Calculated properties

According to DFT (PBEsol), intermetallic AlIn3 in Pm-3m (remark: doubtful) has a density of electronic states g(E) within roughly 0.4 eV on either side of the Fermi level of 0.480 states/eV per atom.

According to DFT-LDA, substitutional Sb on the Sn site (Sb_Sn) (next to 1 Ge and 3 Si) in Sn4GeSi3 in Pm (Sb doping level: 25%) has a density of electronic states g(E) within roughly 0.4 eV on either side of the Fermi level of 0.274 states/eV per atom.

According to DFT (PBE), NdMn6Si5Ge in P6mm (remark: doubtful) has a density of electronic states g(E) within roughly 0.4 eV on either side of the Fermi level of 1.110 states/eV per atom.

At the r2SCAN meta-GGA level, intermetallic Fe2Co3Ni3 in P4mm shows a density of electronic states g(E) within roughly 0.4 eV on either side of the Fermi level of 0.653 states/eV per atom, a spin polarisation of the electronic states near the Fermi level of -61.29 % and a largest atomic spin magnetic moment of 2.977 μ_B.

According to DFT (PBEsol), a neutral Zr-on-Ti antisite (Zr_Ti) in zirconium titanium niobium nitride ZrTiNbN3 in Imm2 (30-site supercell) has a density of electronic states g(E) within roughly 0.4 eV on either side of the Fermi level of 0.385 states/eV per atom.

According to DFT (PBEsol), substitutional Sc on the Al site (Sc_Al) in B2 AlRu in Pm-3m (Sc doping level: 6.25%) has a density of electronic states g(E) within roughly 0.4 eV on either side of the Fermi level of 0.752 states/eV per atom.

At the DFT (PBE) level, substitutional Cl on the Se site (Cl_Se) in CuFeOSe in P3m1 (Cl doping level: 11.1%) (remark: not the ground state) shows a density of electronic states g(E) within roughly 0.4 eV on either side of the Fermi level of 0.703 states/eV per atom, a spin polarisation of the electronic states near the Fermi level of -51.15 %, a total magnetic moment per cell of 38.25 μ_B and a largest atomic spin magnetic moment of 3.308 μ_B.

At the r2SCAN meta-GGA level, a neutral Cu-on-As antisite in EuCuAs in P63/mmc (24-atom cell) (remark: doubtful) shows a density of electronic states g(E) within roughly 0.4 eV on either side of the Fermi level of 1.061 states/eV per atom and a spin polarisation of the electronic states near the Fermi level of 81.80 %.

In experiments on Ru2FeSn (Fm-3m), the ordered moment is 3.16 μB (for Fe, at 15 K, by neutron diffraction, on a powder). At the AM05 level, Ru2FeSn in Fm-3m shows a density of electronic states g(E) within roughly 0.4 eV on either side of the Fermi level of 0.819 states/eV per atom, a spin polarisation of the electronic states near the Fermi level of 24.64 % and a largest atomic spin magnetic moment of 3.065 μ_B.

At the DFT (PBEsol) level, a neutral native Si interstitial (Si_i) in β-tin silicon in I41/amd (32-site supercell) shows a density of electronic states g(E) within roughly 0.4 eV on either side of the Fermi level of 0.354 states/eV per atom.

At the optB86b-vdW level, TiNbAlC in P-3m1 shows a density of electronic states g(E) within roughly 0.4 eV on either side of the Fermi level of 0.359 states/eV per atom.

At the DFT (PBE) level, neutral O in an interstitial position (O_i) in tungsten molybdenum nitride W3Mo2N5 in P-6m2 (40-site supercell) shows a density of electronic states g(E) within roughly 0.4 eV on either side of the Fermi level of 0.445 states/eV per atom.

According to WC, Sb substituting for Hf (next to 6 Se) in HfSeTe in P-6m2 (under -0.5% of biaxial strain in the (0001) plane, 25% Sb) has a density of electronic states g(E) within roughly 0.4 eV on either side of the Fermi level of 0.571 states/eV per atom.

At the r2SCAN meta-GGA level, substitutional Br on the Te site (Br_Te) (site 2 of 4) in TaW3Se4Te4 in P3m1 (1/12 substitution) shows a density of electronic states g(E) within roughly 0.4 eV on either side of the Fermi level of 0.357 states/eV per atom.

At the DFT (PBE) level, NbSi2C3 in Cmc21 shows a density of electronic states g(E) within roughly 0.4 eV on either side of the Fermi level of 0.263 states/eV per atom.

At the DFT (PBEsol) level, substitutional Sb on the Ge site (Sb_Ge) (next to 1 Ge and 3 Sn) in SnSiGe2 in P3m1 (1/18 substitution) shows a density of electronic states g(E) within roughly 0.4 eV on either side of the Fermi level of 0.166 states/eV per atom.

According to DFT (PBE), a neutral Co-on-Pd antisite (Co_Pd) in intermetallic Fe4Co3Pd in Im-3m (32-site supercell) has a density of electronic states g(E) within roughly 0.4 eV on either side of the Fermi level of 0.886 states/eV per atom, a spin polarisation of the electronic states near the Fermi level of -65.01 %, a total magnetic moment per cell of 66.62 μ_B and a largest atomic spin magnetic moment of 2.680 μ_B.

According to DFT (PBEsol), the neutral Ta vacancy (V_Ta) in hafnium tantalum niobium nitride HfTaNbN3 in P21/m (24-site supercell) has a density of electronic states g(E) within roughly 0.4 eV on either side of the Fermi level of 0.290 states/eV per atom.

According to DFT-LDA, CoAuIn2 in Cmmm has a density of electronic states g(E) within roughly 0.4 eV on either side of the Fermi level of 0.738 states/eV per atom and a spin polarisation of the electronic states near the Fermi level of -26.94 %.

According to DFT (PBE), substitutional O on the N site (O_N) in Hf2ZrCN in R3m (1/7 substitution) (remark: doubtful: the average over energy may be far from the value at the Fermi level itself, and can even change the other way) has a density of electronic states g(E) within roughly 0.4 eV on either side of the Fermi level of 0.528 states/eV per atom.

At the DFT (PBE) level, Si substituting for Al (next to 1 Cu and 3 Pt) in PtCu2Al6 in P-3m1 (4.17% Si) shows a density of electronic states g(E) within roughly 0.4 eV on either side of the Fermi level of 0.303 states/eV per atom.

According to optB86b-vdW, TaSiCSn in Pmm2 has a density of electronic states g(E) within roughly 0.4 eV on either side of the Fermi level of 0.482 states/eV per atom.

At the optB86b-vdW level, the hafnium zirconium carbide HfZrC in Pmn21 shows a density of electronic states g(E) within roughly 0.4 eV on either side of the Fermi level of 0.653 states/eV per atom.

According to DFT (PBE), Zr5CuSn3 in P63/mcm has a density of electronic states g(E) within roughly 0.4 eV on either side of the Fermi level of 0.786 states/eV per atom.

According to DFT-LDA, substitutional Cl on the S site (Cl_S) (next to 3 Mo) in TiMoS2Se2 in P3m1 (1/8 substitution) (remark: doubtful) has a density of electronic states g(E) within roughly 0.4 eV on either side of the Fermi level of 0.305 states/eV per atom.

At the r2SCAN+D3(BJ) level, NbW3S5Te3 in Cm (remark: doubtful) shows a density of electronic states g(E) within roughly 0.4 eV on either side of the Fermi level of 0.236 states/eV per atom.

According to WC, intermetallic IrPd in P4/mmm has a density of electronic states g(E) within roughly 0.4 eV on either side of the Fermi level of 1.375 states/eV per atom.

At the TPSS level, MoGeSi in I4mm shows a density of electronic states g(E) within roughly 0.4 eV on either side of the Fermi level of 0.164 states/eV per atom.

According to DFT (PBEsol), Ti2NbCN2 in P3m1 has a density of electronic states g(E) within roughly 0.4 eV on either side of the Fermi level of 0.401 states/eV per atom.

At the AM05 level, neutral C in an interstitial position (C_i) in cobalt nickel silicide Co3NiSi8 in I4/mmm (24-site supercell) shows a density of electronic states g(E) within roughly 0.4 eV on either side of the Fermi level of 0.197 states/eV per atom.

According to DFT (PBE), intermetallic KNa in Pm-3m has a density of electronic states g(E) within roughly 0.4 eV on either side of the Fermi level of 0.541 states/eV per atom, a Hill shear modulus of 2.82 GPa, a Hill-averaged Young's modulus of 7.42 GPa and a polycrystalline Poisson's ratio ν (Hill average) of 0.315.

At the r2SCAN meta-GGA level, the tungsten molybdenum nitride WMo3N4 in P-6m2 shows a density of electronic states g(E) within roughly 0.4 eV on either side of the Fermi level of 0.392 states/eV per atom.